DFT results

* HfZr2Pt4Ge4 in Immm, at 4 GPa: PET-OMat-S (machine-learned potential) volume per atom 17.1 Å3/atom
* S4Zr5 in I4/m, +0.75% isotropic strain within the (001) plane: PBEsol volume per atom 20.1 Å3/atom
* CmCl3 in P63/m: PBEsol volume per atom 24.0 Å3/atom
* Bi2CoLa4 in P21/m: PBEsol volume per atom 30.3 Å3/atom
* ScMnPt2 in P4/mmm, -1.2% biaxial strain in the (001) plane: PBEsol volume per atom 15.2 Å3/atom
* CaMn2P2 in I4/mmm, -0.5% isotropic strain within the (001) plane: MACE-MPA-0 (machine-learned potential) volume per atom 14.8 Å3/atom
* MnO6Sr2U in Fm-3m: r2SCAN volume per atom 13.8 Å3/atom
* Sr2TeSeS2 in Pm: rev-vdW-DF2 volume per atom 28.0 Å3/atom
* Zr6MoWN12 in Cm, +1.5% uniaxial strain along [010]: PET-MAD-S 1.6 (machine-learned potential) volume per atom 12.5 Å3/atom
* SSeSn3Te in C2/c: PBEsol volume per atom 27.0 Å3/atom
* B6LuMn2 in Immm: SevenNet-l3i5 (machine-learned potential) volume per atom 9.0 Å3/atom
* Cl5H6SeSi2Ta in Cmc21: r2SCAN+D3(BJ) volume per atom 19.8 Å3/atom
* lanthanum tantalate (LaTaO4) in Pbca: PET-OMAD-S (machine-learned potential) (remark: doubtful) volume per atom 14.1 Å3/atom [lab value: volume = 13.66 Å³/atom (diffraction)]
* Cd2Ga3MgSc6 in C2/m: r2SCAN volume per atom 20.3 Å3/atom
* ordered Sr0.8Ca0.2S in I4/mmm: MS2 volume per atom 26.7 Å3/atom
* Mo2NbS8Sn in Amm2: r2SCAN+D3(BJ) volume per atom 19.7 Å3/atom